Computed values

compound, symmetry, case, experiment, theory, remark, result
TaNbC2, R-3m, -, -, vdW-DF-cx, -, computed VBM–CBM gap 0.00 eV
AgO, I41/a, "(001) surface, 9.2 Å film", -, DFT (PBEsol), -, surface energy 0.78 J m⁻²
NaYS2, R-3m, "(11-20) slab, 4.0 Å film", "NaYS2 (R-3m): band gap 4.01 eV (doped, band edge in photoluminescence excitation)", HSE06@PBE, -, computed VBM–CBM gap 4.14 eV
GeSiO4, Pc, "(0 1 0) slab, 21.4 Å film", -, WC, doubtful: it includes the strain energy of another functional's geometry, surface energy 1.48 J m⁻²
YZrPt2, Amm2, "(0 1 0) slab, 3.5 Å film", -, DFT (PBEsol), -, mean nearest-neighbour distance 2.640 Å; separation of the film's two opposite outermost atomic planes 2.484 Å; shortest interatomic distance d_min 2.614 Å
W3Mo2, -, "thin film exposing the (100) face, about 13 Å thick ({211} on the underlying cubic axes), with Ru for the outermost W", -, DFT (PBE), -, computed VBM–CBM gap 0.00 eV
W2MoS3Se3, -, freestanding sheet, -, DFT (PBEsol), doubtful, electron affinity 3.62 eV
CdSbS2Cl, Pnma, "(001) surface, 12.8 Å film", -, DFT-LDA, -, surface energy 0.47 J m⁻²